- Bi$_{4}$Sn$_{3}$Ba$_{3}$ in P2$_{1}$/m: PET-MAD, harmonic, on a structure that the potential relaxed and DFT didn't minimum optical mode frequency at Γ from a machine-learning force field (MLFF, imaginary modes negative) 19 cm⁻¹, highest zone-centre mode wavenumber from an ML force field neglecting LO/TO splitting 153 cm⁻¹, lowest phonon frequency at cell-doubling wavevectors from a machine-learning potential (negative if imaginary) 11 cm⁻¹, imaginary soft-mode frequency from an ML potential (most negative value, 0 if none) 0 cm⁻¹, maximum phonon frequency (machine-learning potential) 153 cm⁻¹, average phonon frequency from a machine-learning interatomic potential 73 cm⁻¹
- GeBN2Cl in P3: r2SCAN+rVV10 computed direct band gap 2.83 eV
- GaFe$_{3}$K$_{4}$O$_{8}$ in P2$_{1}$/c: r2SCAN+U shear modulus G 29 GPa, modulus of elasticity 74 GPa
- WFe$_{3}$O$_{6}$ in R$\bar{3}$: r2SCAN+U ΔH$_{f}$ -1.8 eV per atom
- Si$_{4}$CN$_{4}$ in Pna2$_{1}$: r²SCAN average volume per atom 11 A^3/atom
- LaBiPdS5 in P21/c: r2SCAN+rVV10 density 5.25 g/cm³, signed distance to the hull of all other phases (positive above) 89 meV per atom, cohesive energy E$_{c}$ 4.32 eV per atom
- WMnZn$_{2}$S$_{6}$ in P1: r2SCAN+rVV10 magnetization M 0.0 μB per atom
- TeS$_{7}$ in P2$_{1}$/c: r2SCAN+rVV10 shear modulus G 4 GPa, modulus of elasticity 11 GPa
- Al$_{2}$AgFe in P4/nmm: r²SCAN density 6.54 g/cm³, signed distance to the hull of all other phases (positive above) 3 meV per atom, cohesive energy E$_{c}$ 3.87 eV per atom, DOS at E$_{F}$ 0.09 per eV per atom
- UAgSmO$_{5}$ in P$\bar{1}$: r2SCAN+rVV10 density 7.96 g/cm³, signed distance to the hull of all other phases (positive above) 28 meV per atom
- Ru$_{2}$SO$_{6}$ in P$\bar{1}$: r2SCAN+rVV10 average volume per atom 12 A^3/atom
- ordered Hg$_{0.25}$Cd$_{0.75}$Te in P$\bar{4}$3m: HSE06 computed energy gap 1.1 eV [measured: Hg0.25Cd0.75Te (alloy, F-43m): optical gap 1.03 eV (film, electrodeposited, annealed at 300 C, optical absorption)]
- NbBe12 in Cmcm: the RPA on formation and cohesion (on r2SCAN's orbitals) cohesive energy E$_{coh}$ from ACFDT-RPA 3.63 eV per atom, formation energy in the random phase approximation -0.15 eV per atom [measured: NbBe12 (I4/mmm): formation enthalpy -125.52 kJ/mol, or -0.10007 eV/atom (298.15 K)]
- GaCrVO4 in Imma: r2SCAN+U ΔH$_{f}$ -2.3 eV per atom
- TiSnWO7 in P21/c: r2SCAN+rVV10 computed direct band gap 3.12 eV
- Cr2ZnGe in I4/mcm: r²SCAN density 6.81 g/cm³, signed distance to the hull of all other phases (positive above) 62 meV per atom, cohesive energy E$_{c}$ 3.07 eV per atom, DOS at E$_{F}$ 0.48 per eV per atom
- Rh$_{3}$FeCu$_{2}$O$_{7}$ in P$\bar{1}$: r2SCAN+U shear modulus G 44 GPa, modulus of elasticity 118 GPa
- Rh$_{3}$BiS$_{6}$ in P2$_{1}$/c: a learned potential, on a structure that the potential relaxed and DFT didn't volume of the MLFF-optimized structure without DFT optimization 18.00 A^3/atom, MLIP formation energy (MLIP-relaxed structure, no DFT relaxation) -0.489 eV per atom, MLIP energy above competing phases (MLIP-relaxed structure, no DFT relaxation) 34 meV per atom
- ThC in P-3m1: r²SCAN magnetization M 0.0 μB per atom
- CaF2 in P-31m: r2SCAN+U magnetization M 0.0 μB per atom
- HfP in P63/mmc: r2SCAN+rVV10 average volume per atom 18 A^3/atom
- CuNi2O4 in C2/c: r2SCAN+U shear modulus G 76 GPa, modulus of elasticity 196 GPa
- rock-salt LiBr: r²SCAN K$_{0}$ 28 GPa [measured: bulk modulus 26.3 GPa (4.2 K)]
- BiIn$_{2}$BaSb in P$\bar{3}$m1: r2SCAN with spin-orbit coupling signed inversion gap at the r2SCAN level (positive if normal, negative if inverted) -0.71 eV
- VMn$_{4}$O$_{5}$ in I4/m: r2SCAN+U K$_{0}$ 166 GPa
- SrNbVO6 in Pna21: r²SCAN density 4.68 g/cm³, cohesive energy E$_{c}$ 6.27 eV per atom
- tetragonal BaCuO5Sm2 in P4/mbm: r²SCAN density 7.60 g/cm³, signed distance to the hull of all other phases (positive above) -22 meV per atom
- Ni$_{5}$MgAs$_{4}$ in I4/mmm: r2SCAN+rVV10 ΔH$_{f}$ -0.2 eV per atom
- half-Heusler NiZrSi: HSE06 computed energy gap 1.0 eV
- Mn$_{4}$NbSc in R3m: r2SCAN+rVV10 ΔH$_{f}$ 0.0 eV per atom
- Ca$_{2}$SiO$_{4}$ in P4/mmm: r²SCAN computed direct band gap 4.90 eV
- Mo$_{2}$Si in I4/mcm: r²SCAN average volume per atom 14 A^3/atom